Computed values

| compound | space group | system | method | remark | result | measured |
|---|---|---|---|---|---|---|
| CsLiCoF4 | P4/mmm | at 3 GPa | r2SCAN | - | net magnetization 0.00 μB per atom | - |
| Lu5Cr6In11 | Amm2, No. 38 | - | PBE | - | heat of formation 0.03 eV/atom | - |
| TaW2 | Fmmm, No. 69 | - | PBE | - | cell length a 3.216 Å; lattice constant b 4.574 Å; unit-cell parameter c 13.63 Å; density 18.18 g cm⁻³; average nearest-neighbor distance 2.750 Å; shortest center-to-vertex distance in the Ta coordination polyhedron 2.795 Å | - |
| MoSe2 | - | 2D sheet, εyy = +2.4%, other strain components zero, y in-plane and ⊥ shortest lattice vector | LDA | - | energy relative to the unstrained structure 6.385 meV/atom; uniaxial membrane stress (negative in compression) 2.708 N/m | - |
| Ge2C | P3m1, No. 156 | at a pressure of 6 GPa | PBEsol | - | V/N 14.2 Å3/atom | - |
| MoSTe | - | 2D sheet | LDA | doubtful | electron affinity χ 3.52 eV | - |
| ScVAs2 | R-3m, No. 166 | - | PET-OMat-S (machine-learned potential) | - | elastic stiffness constant C44 73.92 GPa; isotropic Poisson ratio (VRH) 0.293; polycrystalline longitudinal sound velocity 5.163 km/s; isotropic aggregate VS 2.793 km/s; Debye temperature derived from elastic moduli 352.9 K | - |
| HfMn6Sn6 | P6/mmm, No. 191 | under biaxial strain of -1.5% in the (0001) plane | PBE | - | strain along the (0001) plane normal 0.621 % | - |
| Al4PAs3 | Pmm2 | -2.4% biaxial strain in the (001) plane, other dimensions held | PBEsol | doubtful | directionally averaged hole effective mass (harmonic mean) 0.274 mₑ | - |
| La2YTaO7 | Cmmm | - | SCAN | - | directionally averaged hole effective mass (harmonic mean) 2.043 mₑ | - |
| Ta2CN | P3m1 | -1% biaxial strain in the (0001) plane | MACE-MPA-0 (machine-learned potential) | - | V/N 12.9 Å3/atom | - |
| In3GaPAs3 | R3m, No. 160 | uniaxial [11-20] strain of -3% | PET-OMAD-S+D3(BJ) (machine-learned potential) | - | energy relative to the unstrained structure 5.640 meV/atom; uniaxial tensile stress (negative in compression) -2.339 GPa | - |
| PbSnPF | Amm2 | - | PBEsol | - | longest P bond length in the first coordination shell 2.810 Å | - |
| RbSnBr3 | Pm-3m, No. 221 | at a pressure of 2 GPa | LDA | - | V/N 33.5 Å3/atom | - |
| zinc-blende BP | - | - | r2SCAN | without LO-TO splitting | highest-frequency Γ mode without LO–TO splitting 820 1/cm | highest zone-centre phonon 794 cm⁻¹ (zinc blende, 300 K, Raman scattering) |
| WMoS2Te2 | - | 2D sheet, +2% in-plane biaxial strain | r2SCAN | - | electron affinity χ 4.18 eV | - |